DFT results

compound; symmetry; case; functional; remark; volume [Å³ per atom]; experimental value
HfZr3O; Pm-3m, #221; -; SCAN; -; 18; -
Zr2Ta3Nb3O12; P1, #1; -; MS1; -; 14; -
YLuCu2Te4; P2/m, #10; -; GGA-PBEsol; -; 26; -
MgLa2SiO6; I4/m, #87; -; mBEEF; -; 11; -
W2ZrTiN4; P3m1, #156; -; GGA-PBEsol; -; 10; -
MgZr2Ti; P4/mmm; -; DFT-LDA; -; 20; -
BaIn2; P63/mmc, #194; -; DFT-LDA; -; 30; -
Mg2AlGaAs2O2; Pc, #7; -; HSE; -; 17; -
Al2InP3; P3m1, #156; -; PBEsol+D3; -; 22; -
WRuCu2; Ama2; -; SevenNet-l3i5 (machine-learned potential); -; 13; -
wurtzite CdS; P63mc; +1.5% biaxial strain in the (0001) plane; r²SCAN; -; 26; unstrained CdS (P63mc): volume 25.12 Å³/atom (diffraction)
Mg2Cd2HgTe5; R3m; -3.6% biaxial strain in the (0001) plane; HSEsol+SOC; -; 32; -
HfTiGe; I4/mmm, #139; -; HSE; -; 18; -
Ta4NbW; C2/m; -0.8% biaxial strain in the (010) plane; r2SCAN+D3(BJ); -; 17; -
In3GaPAs3; R3m; -; HSE; -; 26; -
chalcopyrite ZnSnAs2; I-42d, #122; -; HSE; -; 26; volume 25.04 Å³/atom (diffraction)
Sc3Zr2TiCo6; Cmmm, #65; -; GGA-PBEsol; -; 15; -
Mg3Cu3S4Te2; P3m1, #156; -; HSE; -; 23; -
CaPbSO6; P312, #149; -; vdW-DF2; -; 13; -
InGaAl4Sb6; P3m1, #156; -; GGA-PBEsol; -; 30; -
MgZn2SeTe2; Imm2, #44; -; HSE; -; 28; -
GaAl6P4As3; R3m; +2% biaxial strain in the (11-20) plane; GFN1-xTB (tight binding); -; 22; -
La2InNiB2N2; P-4m2, #115; -; SevenNet-0 (machine-learned potential); -; 14; -
Mg3AlB8; P6/mmm, #191; -; r²SCAN; -; 9; -
Pb3S2Se; I4/mmm, #139; at 1 GPa; GGA-PBEsol; -; 26; -
Pb3CdTe4; P4/mmm; -; mBEEF; -; 33; -
AgHg2GaSe2S2; Fmm2, #42; -; r2SCAN+D3(BJ); -; 25; -
YRh2Zn3; P6/mmm; -; SOGGA; -; 16; -
ZrV2C2; R-3m, #166; -; SevenNet-0 (machine-learned potential); -; 12; -
Ta4Ge3P; C2, #5; -; MACE-MPA-0 (machine-learned potential); -; 17; -
Nb2Fe; P-3m1, #164; -; SCAN+rVV10; doubtful: a missing or small moment may come from starting with too little spin, or none; 15; -
SiS; Cmc21, #36; +2% biaxial strain in the (010) plane; r2SCAN+D3(BJ); -; 22; -